With PBE0, we obtain for ScNbO4 in P-4m2, #115 a calculated band gap of 4.01 eV. Experiment gives ScNbO4 (monoclinic wolframite-type, P2/c) a band gap of 4.8 eV (powder, UV-vis diffuse reflectance).
Calculations on Zn2SSe in P3m1, #156 with hybrid DFT (HSE06) yield a calculated band gap of 2.73 eV.
With DFT (r2SCAN), we obtain for PbF2 in P212121, #19 (lattice parameters set to SnF2 values) a calculated band gap of 4.66 eV. When unstrained PbF2 (CaF2 type, Fm-3m) is measured, the band gap is 5.0 eV (approximate).
Calculations on AgPbAs in P42/mmc (at 3 GPa) with revPBE yield a calculated band gap of 0.00 eV.
Calculations on orthorhombic Ba2SiO4 (biaxially strained by +1.5% in the (010) plane) with DFT (PBEsol) yield a calculated band gap of 4.79 eV.
With GW (G0W0 from PBE), we obtain for NaNbO3 in R3m, #160 (biaxially strained by +0.75% in the (0001) plane) a calculated band gap of 3.87 eV. In the lab, unstrained NaNbO3 (perovskite, Pbcm) shows a band gap of 3.3 eV.
With DFT (PBEsol), we obtain for HfPtSi in Pnma, #62 ((001) plane strained biaxially by +2%, remaining dimensions unchanged) a calculated band gap of 0.00 eV.
Calculations on CsYHgSe3 in Cmcm, #63 with HSE06@PBE yield a calculated band gap of 2.30 eV. In experiments on it, the band gap is 2.54 eV (orthorhombic, single crystal, (001) face, measured on (001) crystal face).
With HSE06@PBE, we obtain for Ga2SeS in P3m1, #156 a calculated band gap of 1.75 eV.
With PBE+D4+SOC, we obtain for cubic LaAlO3 (external pressure of 12 GPa) a calculated band gap of 3.61 eV. Measurements on LaAlO3 (perovskite, R-3c) at ambient pressure find a band gap of 5.6 eV.
Calculations on CeOS in F-43m, #216 with DFT (PBE) yield a calculated band gap of 1.07 eV.
With DFT (r2SCAN), we obtain for CaIn2 in P63/mmc, #194 a calculated band gap of 0.00 eV.
Calculations on a sheet of TiSSe with WC yield a calculated band gap of 0.00 eV.
With HSE06@PBE, we obtain for GeSi3 in Cm, #8 (-1.5% [100] uniaxial strain) a calculated band gap of 0.93 eV.
Calculations on Al2Zr2O7 in C2/m, #12 (external pressure of 8 GPa) with WC yield a calculated band gap of 3.41 eV.
With DFT (PBE), we obtain for AlInGa6Sb6As2 in Imm2 (-1.6% uniaxial strain along [010]) a calculated band gap of 0.00 eV.
With DFT (PBEsol), we obtain for HfVRe in Imma (+4.5% shear strain between [001] and [100]) a calculated band gap of 0.00 eV.
With vdW-DF-C09, we obtain for SbBN2 in Amm2, #38 a calculated band gap of 0.93 eV.
With DFT (PBEsol), we obtain for CuMnSb in I-4m2, #119 (-1% [001] uniaxial strain) a calculated band gap of 0.00 eV. Experimentally, unstrained CuMnSb (F-43m) has a band gap of 0 eV (a metal, no gap).
With DFT (LDA), we obtain for RbC8 in Fddd (at 4 GPa) a calculated band gap of 0.00 eV. When RbC8 (Fddd) at ambient pressure is measured, the band gap is 0 eV (a metal, no gap).
With DFT (r2SCAN), we obtain for In7PAs6 in R3, #146 a calculated band gap of 0.22 eV.
With HSE06@PBE, we obtain for InGa3Al2Sb6 in Cm a calculated band gap of 0.67 eV.
Calculations on ZrTiSe4 in I-4m2, #119 with RPBE yield a calculated band gap of 0.00 eV.
With rSCAN, we obtain for IrAgCuAl9 in P4mm (+2.25% biaxial strain in the (001) plane) a calculated band gap of 0.00 eV.